orthorhombic Sn2Pd (space group Pnnm) by DFT (LDA) -> ΔH_f -0.36 eV atom⁻¹ [experimental value: Sn2Pd (I41/acd): formation enthalpy = -150 kJ/mol, or -0.518 eV per atom (at 300 K, by direct drop calorimetry)]
orthorhombic RhCoLa2Si6 (space group Amm2) by HISS -> volume 17.0 Å^3/atom
monoclinic W4Nb2TaAg (space group C2/m) by BEEF-vdW -> ΔH_f 0.23 eV atom⁻¹
rhombohedral MoNbCN (space group R3m), 2.5 GPa by DFT-r2SCAN -> electronic DOS in a window of about ±0.2 eV centered on the Fermi energy 0.369 states/eV per atom, ⟨v_F⟩ 5.423 10⁵ m/s
monoclinic Ti3Pb2O8 (space group C2/m), biaxial ε_∥ = +0.5%, (010) plane by DFT-PBEsol -> calculated E_g 1.57 eV
monoclinic NbGaO4 (space group P2/c) by vdW-DF2 -> lowest zone-center optical phonon frequency (negative if imaginary) 125.5 cm^-1
SrAuZn2Sn (space group I4mm) by PET-MAD-S 1.6 (machine-learned potential) -> incompressibility 61 GPa
monoclinic Zn3Cd3Te5Se (space group Cm) by SCAN -> calculated E_g 0.73 eV